PBE run on ScYO₃ in R-3c, under 5 GPa pressure finished: length of lattice vector a = 5.707 Å, c = 14.62 Å, ρ = 4.396 g/cc, average nearest-neighbour interatomic distance = 2.017 Å, min. O–1NN distance = 1.962 Å, longest O–neighbour distance in the first coordination sphere = 1.962 Å [measured: ScYO3 (perovskite, Pnma) at ambient pressure: density 4.931 g/cm³ (from unit-cell volume)]
r2SCAN run on ZrSiO₄ in F-43m, -1.5% equibiaxial strain in (110) (remark: without LO-TO splitting) finished: ω_max(Γ) = 1082 cm⁻¹ [measured: unstrained ZrSiO4 (zircon, tetragonal, I41/amd): highest zone-centre phonon 1008 cm⁻¹ (Raman spectroscopy)]